{"compound": "Cu2AgSbSe4", "space_group": "No. 121", "system": "Ni in an interstitial position (Ni_i)", "method": "the study of a defect (r2SCAN, against HSE06's band edges)", "ΔHf of the defect at EF = E_VBM + Eg/2 in its most favorable growth limit [eV]": 1.16, "formation energy of the interstitial with the Fermi level at midgap, referenced to the pure element [eV]": 0.57}
{"compound": "ordered CdSe0.8S0.2", "space_group": "No. 160", "method": "DFT-r2SCAN", "computed minimum direct energy gap [eV]": 1.04}
{"compound": "zirconium nickel silicide Zr2Ni3Si4", "space_group": "No. 64", "method": "DFT-r2SCAN", "K0 [GPa]": 184}
{"compound": "L12 Rh3Sc", "system": "(221) facet", "method": "DFT-r2SCAN", "surface energy per unit area [J/m2]": 2.2}
{"compound": "Hf4ZrMnSb2", "space_group": "I4/mcm", "system": "(100) surface", "method": "DFT-r2SCAN", "vacuum work function [eV]": 4.2}
{"compound": "cesium barium chloride Cs4BaCl6", "space_group": "No. 167", "system": "(10-10) facet", "method": "r2SCAN+rVV10", "surface energy per unit area [J/m2]": 0.3}
{"compound": "In4Sb3Se", "space_group": "I-42m", "system": "(110) surface", "method": "r2SCAN+rVV10", "surface energy per unit area [J/m2]": 0.5}
{"compound": "cubic Heusler GaMnNi2", "method": "r2SCAN+rVV10", "calculated density [g/cm3]": 8.47, "formation energy with respect to competing phases [meV/atom]": 11, "cohesive energy Ec [eV/atom]": 4.47, "density of states at the Fermi level [per eV per atom]": 0.80, "expt.": "density 8.13 g/cm³ (L21, 293 K, X-ray density from cell 5.827 A, X-ray diffraction)"}
{"compound": "Ta-Mn-Ru compound TaMnRu2", "space_group": "No. 225", "method": "DFT-r2SCAN", "formation enthalpy [eV/atom]": -0.4}
{"compound": "Ca-Mg-Bi compound CaMg2Bi2", "space_group": "No. 164", "system": "(10-11) facet", "method": "band alignment in G0W0 (on r2SCAN's bands)", "IP (G0W0) [eV]": 4.39, "G0W0 electron affinity of the most stable surface [eV]": 2.91}
{"compound": "Ba3GeO4", "space_group": "No. 31", "method": "r2SCAN+rVV10", "magnetic moment [μ_B/atom]": 0.0}
{"compound": "AlTa4C3 MAX phase", "method": "DFT-r2SCAN", "E_form of the lowest-energy stoichiometric antisite pair [eV]": 2.54}
{"compound": "Ca2ScSbO6", "space_group": "P21/c", "method": "DFT-HSE06", "computed VBM–CBM gap [eV]": 5.8}
{"compound": "magnesium gallium vanadium oxide Mg7GaV8O16", "space_group": "No. 2", "method": "DFT-HSE06", "formation enthalpy [eV/atom]": -2.5}
{"compound": "orthorhombic NiSi", "space_group": "No. 62", "method": "DFT-PBEsol", "K0 [GPa]": 184, "expt.": "bulk modulus 165 GPa (powder, 300 K, synchrotron X-ray diffraction in a diamond anvil cell)"}
{"compound": "Cu2MgSiTe4", "space_group": "I-42m", "system": "(001) surface", "method": "r2SCAN+rVV10", "semi-local DFT electron affinity (EA) [eV]": 3.69, "ionization energy (IE) calculated with a semilocal XC functional [eV]": 4.71}
{"compound": "Al3AgAs2Se2", "space_group": "No. 115", "system": "(001) facet", "method": "HSE06, as a correction to r2SCAN+rVV10", "HSE06 ionisation potential (IP) for the lowest-energy facet [eV]": 5.31, "EA (HSE06) [eV]": 3.14}
{"compound": "SnGe4Te4Se", "space_group": "No. 160", "method": "r2SCAN+rVV10", "G-modulus [GPa]": 27, "Young's modulus of elasticity [GPa]": 65}
{"compound": "Ba-Pt-Ga compound BaPt2Ga2", "space_group": "No. 14", "method": "DFT-r2SCAN", "formation enthalpy [eV/atom]": -0.9}
{"compound": "cadmium beryllium telluride CdBe4Te5", "space_group": "No. 119", "method": "the study of doping limits (r2SCAN, against HSE06's band edges)", "n-type Fermi-level pinning position below the conduction band edge [eV]": 1.03, "EF − EV at the p-type doping limit [eV]": -0.78}
{"compound": "hafnium copper phosphide Hf2CuP", "space_group": "No. 11", "method": "DFT-r2SCAN", "calculated density [g/cm3]": 11.42, "formation energy with respect to competing phases [meV/atom]": -9, "cohesive energy Ec [eV/atom]": 5.87, "density of states at the Fermi level [per eV per atom]": 0.51}
{"compound": "CrAsO4", "space_group": "No. 62", "method": "r2SCAN+U", "computed minimum direct energy gap [eV]": 2.43}
{"compound": "Pd-Au compound Pd4Au", "space_group": "No. 71", "system": "(013) facet", "method": "DFT-r2SCAN", "surface energy per unit area [J/m2]": 1.5}
{"compound": "In6PtGe2O9", "space_group": "No. 225", "method": "DFT-r2SCAN", "magnetic moment [μ_B/atom]": 0.0}